Computed values

Compound; Symmetry; System; Method; Remark; Result; measured
rhombohedral AgNbO3; R3c, rhombohedral; -; r²SCAN; -; "volumetric mass density 6.73 g/cm^3; decomposition energy (negative if stable) 15 meV atom⁻¹; cohesive energy of the solid 5.64 eV per atom"; AgNbO3 (perovskite type): density = 6.782 g/cm³ (X-ray cell volume)
cubic Ni3Mn4ThO12; Im-3, cubic; -; r²SCAN; -; cell volume per atom 9.9 Å³/atom; -
CuPN2; I-42d; -; HSE06, on the structure from r²SCAN; -; ε∞ (HSE06) 5.44; -
K2CoO3; C2/m; -; r²SCAN; -; cell volume per atom 17.6 Å³/atom; -
TiGe3; Cmcm; -; r²SCAN; -; cell volume per atom 16.8 Å³/atom; -
tetragonal PbTiO3; P4mm, tetragonal; -; r²SCAN; -; E_form -2.54 eV per atom; formation enthalpy = -1145.2 kJ/mol (tetragonal, 298 K)
Ni3ZnB2; P6222; -; r²SCAN; -; E_form -0.25 eV per atom; -
tetragonal NaFeSb; P4/nmm, tetragonal; -; r²SCAN+rVV10; -; "largest atomic magnetic moment 3.06 μ_B; net magnetization 0.00 T; FM stabilisation energy against the most favourable competing order -227 meV per magnetic atom"; -
trigonal LuCuBeP2; P-3m1, trigonal; without spin polarization; r²SCAN; -; cell volume per atom 15.8 Å³/atom; -
triclinic K2SbBrCl5; P-1, triclinic; -; HSEsol; -; E_form -1.38 eV per atom; -
trigonal Fe4ZrN5; P3m1, trigonal; -; r²SCAN; -; "volumetric mass density 5.62 g/cm^3; decomposition energy (negative if stable) 49 meV atom⁻¹; cohesive energy of the solid 5.31 eV per atom; density of states at the Fermi level 0.09 per eV per atom"; -
monoclinic LiV2O4; P21, monoclinic; -; r²SCAN+U; -; volumetric mass density 3.93 g/cm^3; -
orthorhombic Ba2Pb2Pa2O11; Cmmm, orthorhombic; -; r²SCAN; -; cell volume per atom 17.0 Å³/atom; -
CsLuO2; R-3m; -; r²SCAN+rVV10; -; cell volume per atom 17.4 Å³/atom; -
hexagonal Mg3Au; P63/mmc, hexagonal; -; r²SCAN; -; E_form -0.41 eV per atom; -
LuFe4B; P6/mmm; -; r²SCAN; -; "modulus of rigidity 92 GPa; elastic modulus (E) 232 GPa"; -
tetragonal AgBiW2O8; I-4, tetragonal; -; HSE; -; net magnetic moment μ 0.00 μ_B/atom; -
monoclinic Ag2Mn3O8; C2/m, monoclinic; -; GGA-PBE; -; cell volume per atom 11.6 Å³/atom; -
triclinic CrHfF6; P-1, triclinic; -; r²SCAN+U; the magnetic order is undecided; "largest atomic magnetic moment 3.17 μ_B; net magnetization 0.00 T; FM stabilisation energy against the most favourable competing order 0.0 meV per magnetic atom"; -
hexagonal LaIr3B2; P6/mmm, hexagonal; without spin polarization; r²SCAN; -; E_form -0.71 eV per atom; -
tetragonal Cs2SrV4O12; P4/mmm, tetragonal; -; GGA-PBE; -; computed E_gap 2.62 eV; -
monoclinic LiBH4; Cc, monoclinic; -; r²SCAN; -; "volumetric mass density 0.73 g/cm^3; decomposition energy (negative if stable) 9 meV atom⁻¹; cohesive energy of the solid 3.22 eV per atom"; LiBH4 (Pnma): density = 660 kg/m³ (298 K)
monoclinic FeCl3; C2/m, monoclinic; -; r²SCAN+rVV10; -; E_form -1.11 eV per atom; FeCl3 (R-3): formation enthalpy = -399.4 kJ/mol (298.15 K, quoted from published thermochemical data)
orthorhombic AuTe2Br; Cmcm, orthorhombic; -; r²SCAN+rVV10; -; "volumetric mass density 7.77 g/cm^3; cohesive energy of the solid 2.80 eV per atom; density of states at the Fermi level 0.08 per eV per atom"; -